compound; symmetry; method; volume per atom [A^3/atom]; measured
tetragonal KCuC₂; #123; DFT (r2SCAN); 22.3; KCuC2 (P42/mmc): volume = 22.92 Å³/atom (diffraction)
tetragonal SrPb₂Bi; #123; DFT (PBEsol); 30.6; -
In3Ga2P3As2; Imm2; DFT (LDA); 24.0; -
orthorhombic CaSnO₃; #63; rigid-ion Morse (force field); 12.2; CaSnO3 (Pm-3m): volume = 10.97 Å³/atom (diffraction)